Calculated properties

At the WC level, Li2NbAsO6 (R-3) shows a computed min. direct gap of 2.822 eV.
At the rVV10 level, tetragonal SnMgO<sub>2</sub> (P4mm) shows a computed min. direct gap of 1.946 eV.
According to GGA-PBEsol, monoclinic HfGe<sub>2</sub>SiO<sub>8</sub> (C2) has a computed min. direct gap of 4.163 eV.
At the PBEsol0 level, silicon-I shows a computed min. direct gap of 3.951 eV. In experiments on it, the smallest direct gap is 3.5 eV (298 K, at zone centre).
According to GGA-PBE, tetragonal Sr<sub>2</sub>ZrTiO<sub>6</sub> (I4/m) ((100) in-plane biaxial strain of +1.5%, no out-of-plane cell relaxation) has a computed min. direct gap of 2.650 eV.
At the HSE06@PBE level, stishovite (silica) (at p = 4 GPa) shows a computed min. direct gap of 7.768 eV. Measurements on SiO2 (P42/mnm) at ambient pressure find an optical gap of 8.75 eV (single crystal, 290 K, optical absorption threshold).
According to DFT-LDA, ScAlN2 (P4/mmm) (+2% biaxial strain in the (001) plane) has a computed min. direct gap of 0.635 eV.
According to WC, Cd2ZnS2Se (I-4m2) has a computed min. direct gap of 0.912 eV.
According to HSEsol, orthorhombic Zn<sub>5</sub>SSe<sub>3</sub>Te (Imm2) ((001) biaxial strain, ε = +1.6%) has a computed min. direct gap of 1.866 eV.
At the DFT-LDA level, Ga5AlN6 (P3m1) shows a computed min. direct gap of 2.102 eV.
According to revTPSS, orthorhombic Ca<sub>5</sub>Ga<sub>2</sub>As<sub>6</sub> (Pbam) has a computed min. direct gap of 0.169 eV.
According to r2SCAN+D3(BJ), rhombohedral LaAgO<sub>2</sub> (R-3m) has a computed min. direct gap of 3.448 eV.
At the GGA-PBE level, BaPbHf2O6 (P4/mmm) shows a computed min. direct gap of 3.471 eV.
At the HSE level, orthorhombic W<sub>3</sub>MoO<sub>12</sub> (Pmm2) (uniaxial [010] strain of +3%, laterally clamped) shows a computed min. direct gap of 1.387 eV.
At the HSE06@PBE level, pyrite-type tin dioxide (at p = 8 GPa) shows a computed min. direct gap of 2.557 eV. In experiments on SnO2 (rutile, P42/mnm) at ambient pressure, the band gap is 3.5 eV.
According to HSE06@PBE, B-niobium pentoxide has a computed min. direct gap of 4.685 eV. When Nb2O5 (orthorhombic T-phase, Pbam) is measured, the band gap is 3.42 eV (powder, UV-vis spectroscopy).
According to GFN1-xTB (tight binding), moissanite-6H (silicon carbide) ((0001) biaxial strain, ε = +1%) has a computed min. direct gap of 2.964 eV. Experimentally, unstrained SiC (cubic, F-43m) has a smallest direct gap of 6.0 eV (300 K).
At the GGA-PBEsol level, tetragonal Ga<sub>2</sub>AlAs<sub>3</sub> (I-4m2) ((001) biaxial strain, ε = +2%) shows a computed min. direct gap of 0.323 eV.
According to GW (G₀W₀@PBE), monoclinic InGa<sub>3</sub>Al<sub>2</sub>P<sub>6</sub> (Pm) has a computed min. direct gap of 2.189 eV.
According to DFT-LDA, trigonal InGa<sub>7</sub>P<sub>8</sub> (P3m1) ((0001) biaxial strain, ε = +3%) has a computed min. direct gap of 0.472 eV.
At the r²SCAN level, orthorhombic B<sub>2</sub>NP (Cmm2) (at p = 1.5 GPa) shows a computed min. direct gap of 1.034 eV.
At the GGA-PBE level, Li3AsTe4 (I-42m) (on the lattice of Li3PTe4) shows a computed min. direct gap of 0.699 eV.
At the RPBE+D3+SOC level, a sheet of SnSSe (+3% biaxial strain in its plane) shows a computed min. direct gap of 1.482 eV.
According to HSE06@PBE, trigonal Cd<sub>2</sub>HgS<sub>3</sub> (P3m1) has a computed min. direct gap of 1.165 eV.
According to HSE03, orthorhombic CsCu<sub>2</sub>I<sub>3</sub> (Cmcm) has a computed min. direct gap of 3.354 eV.
At the RPBE level, BaLa3P3S (P-6m2) (on the lattice of BaLa3As3S) shows a computed min. direct gap of 1.315 eV.
According to GGA-PBE, wurtzite cadmium selenide (P6<sub>3</sub>mc) has a computed min. direct gap of 0.504 eV. Experimentally, it has a band gap of 1.7 eV (hexagonal).
According to B3LYP, BiCuSeO (P4/nmm) has a computed min. direct gap of 1.616 eV.
At the optB88-vdW level, monoclinic SnSi<sub>3</sub>O<sub>8</sub> (C2) (at p = 9 GPa) shows a computed min. direct gap of 3.248 eV.
According to GGA-PBEsol, tetragonal Al<sub>2</sub>AgCuCl<sub>8</sub> (P-4) has a computed min. direct gap of 2.483 eV.
At the GW (G₀W₀@PBE) level, antifluorite rubidium selenide ((110) biaxial strain, ε = +1.6%) shows a computed min. direct gap of 3.439 eV.
According to GGA-PBE, cubic Sr<sub>2</sub>YSbO<sub>6</sub> (Fm-3m) has a computed min. direct gap of 3.579 eV.